Crystal & Space group & Case & observed & Method & Remark & Result \\
\hline
Zr$_2$MoPd & Fm-3m & - & - & r2SCAN meta-GGA & - & ΔH$_f$ -0.35 eV per atom \\
Ta$_5$NbC$_4$ & C2/m & (11-1) facet & - & r2SCAN meta-GGA & - & WF 3.53 eV \\
CdInSbTe & R3m & (01-18) facet & - & r2SCAN+rVV10 & - & E$_{vac}$ − E$_{CBM}$ (semilocal DFT) 4.29 eV; semilocal ionisation potential IP = E$_{vac}$ − E$_V$ 4.98 eV \\
LaTi$_2$N$_2$ & Immm & - & - & r2SCAN meta-GGA & - & ρ$_{calc}$ 5.71 g/cm^3; energy relative to competing phases 53 meV atom⁻¹; E$_{coh}$ 6.09 eV per atom; N(E$_F$) 0.45 per eV per atom \\
Ag2HgSnSe3S & Cm & - & - & r2SCAN+rVV10 & - & calculated electronic band gap 0.11 eV \\
Ni2PtCu & P4/mmm & - & - & r2SCAN meta-GGA & - & elastic shear modulus 84 GPa; modulus of elasticity in tension 223 GPa \\
HfZr$_2$Si$_2$ & P4/mbm & - & - & r2SCAN+rVV10 & - & elastic shear modulus 101 GPa; modulus of elasticity in tension 247 GPa \\
Ge$_3$Si & P-4m2 & temperature: 300, carriers: holes, doping: 19 & - & r2SCAN meta-GGA & - & μ$_h$ (AMSET, 300 K, second-best axis) 4695 cm²/(V s); fraction of hole scattering due to polar phonons in the pure crystal at 300 K 0.00 %; polar optical phonon scattering rate of holes in the pure crystal at 300 K 0 per ps; hole drift mobility μ computed using AMSET at a carrier density of 10¹⁹ cm⁻³ and 300 K 418 cm²/(V s); p-type conductivity at p = 10¹⁹ cm⁻³ and 300 K (AMSET) 670 S/cm; maximum p-type power factor along the best axis at 300 K from AMSET 52.3 μW/(cm K²) \\
K$_6$OI$_4$ & R-3c & - & - & r2SCAN meta-GGA & - & E$_{ST}$(h⁺) 0.642 eV; self-trapped hole level depth 1.39 eV \\
Y$_2$MnIr$_3$ & P6$_3$/mmc & - & - & r2SCAN meta-GGA & - & bulk modulus 168 GPa \\
delta-HfN & - & (100) facet & - & r2SCAN meta-GGA & on (100), O next to Hf, H to Hf and N & r²SCAN barrier height ΔE‡ for dissociating adsorbed H$_2$O 0.41 eV; r²SCAN transition state energy for dissociative chemisorption of H$_2$O -0.434 eV \\
Mg$_5$SeS$_4$ & I4/mmm & (001) facet & - & r2SCAN+rVV10 & - & surface formation energy 0.53 J/m^2 \\
Pd$_8$Au$_2$Tl & C2/m & - & - & r2SCAN meta-GGA & - & ρ$_{calc}$ 13.73 g/cm^3; energy relative to competing phases -4 meV atom⁻¹; E$_{coh}$ 3.93 eV per atom; N(E$_F$) 0.82 per eV per atom \\
ScNbN2 & P63/mmc & - & - & r2SCAN meta-GGA & - & mean atomic volume 10.8 Å^3/atom \\
InTi$_3$N$_2$ & P6$_3$/mmc & - & - & r2SCAN meta-GGA & - & ΔH$_f$ -1.45 eV per atom \\
La$_2$GeSe & P4/mmm & - & - & r2SCAN+rVV10 & - & bulk modulus 67 GPa \\
Ho2C2Se & C2/c & - & - & r2SCAN meta-GGA & - & bulk modulus 89 GPa \\
TmPd6Bi & P4/mmm, tetragonal & (001)-oriented surface & - & r2SCAN meta-GGA & - & surface formation energy 1.25 J/m^2 \\
Zr$_3$Si$_2$ & P4/mbm & (221) facet & - & r2SCAN meta-GGA & - & surface formation energy 2.09 J/m^2 \\
Li3Fe2F7 & C2/c & - & - & r2SCAN+U & - & calculated electronic band gap 3.44 eV \\
Bi$_2$GeTe$_4$ & R-3m & - & band gap 0.2 eV, density 7.54 g/cm³ (hexagonal) & r2SCANh & - & calculated E$_g$^dir 1.29 eV; ρ$_{calc}$ 7.18 g/cm^3; energy relative to competing phases 43 meV atom⁻¹ \\
polar orthorhombic ZrO$_2$ & - & - & ZrO2 (α, P21/c): formation enthalpy -3.7915 eV/atom (298 K) & HSE06 hybrid DFT & - & ΔH$_f$ -3.58 eV per atom \\
Sr7ZnMn4Sb4O24 & P1 & - & - & HSE06 hybrid DFT & - & ΔH$_f$ -2.16 eV per atom \\
Mn$_3$Co$_8$Si$_5$ & Pm-3m & Pd as a dilute alloying solute & - & r2SCAN meta-GGA & - & solution energy of Pd on the Co site 0.00 eV; heat of solution of palladium on the cobalt sublattice at the solubility limit 0.83 eV; change in supercell volume on replacing one cobalt atom with palladium 7.6 Å3 \\
LaMoO4 & C2/c & - & - & r2SCAN+U & - & ΔH$_f$ -2.87 eV per atom \\
Al$_4$Si$_2$O$_8$(OH)F$_3$ & Pc & - & Al2SiO4F1.5(OH)0.5 (alloy, topaz, Pnma): density 3.532 g/cm³ (natural, 15.48% F, 2.45% water) & r2SCAN meta-GGA & - & ρ$_{calc}$ 3.52 g/cm^3; energy relative to competing phases 4 meV atom⁻¹; E$_{coh}$ 6.05 eV per atom \\
B2 TiOs & - & (110) facet & - & RPA, on RPBE's structures & - & E$_{ads}$^RPA(CO) -2.11 eV \\
RbC$_4$O$_4$N$_3$H$_2$ & P2$_1$/c & - & - & r2SCAN meta-GGA & - & bulk modulus 18 GPa \\
YSc$_3$O$_6$ & Ia-3 & - & - & r2SCAN meta-GGA & - & area-weighted mean surface energy from the Wulff construction 1.07 J/m^2; relative area of the most exposed facet family in the Wulff construction 100 %; Wulff shape flatness 1; degree of elongation of the equilibrium particle shape 1; Wulff shape sphericity Ψ 0.846; formation energy of a 5 nm nanoparticle -3.710 eV per atom \\
Na$_2$SrMnV$_2$O$_8$ & P2$_1$/c & - & - & r2SCAN+U & - & bulk modulus 72 GPa \\
Ni$_3$IrGe$_4$ & Pm & - & - & r2SCAN meta-GGA & - & elastic shear modulus 75 GPa; modulus of elasticity in tension 194 GPa \\
Ag1 O24 P6 Ti4 Tl1 & R-3 & - & - & DD-r2SCANH with spin-orbit coupling & - & calculated electronic band gap 5.02 eV \\